Measurements on PbBi2S4 (Pnma) find a volume of 25.19 Å³/atom (diffraction). According to B3LYP, orthorhombic PbBi2S4 [Pnma] (remark: it relaxed far from the starting structure) has a cell volume per atom of 28.7 A^3/atom.

Experimentally, ZnSnAs2 (I-42d) has a formation enthalpy of -58.6 kJ/mol. At the r2SCANh level, chalcopyrite ZnSnAs2 shows an E_f of -0.28 eV atom⁻¹.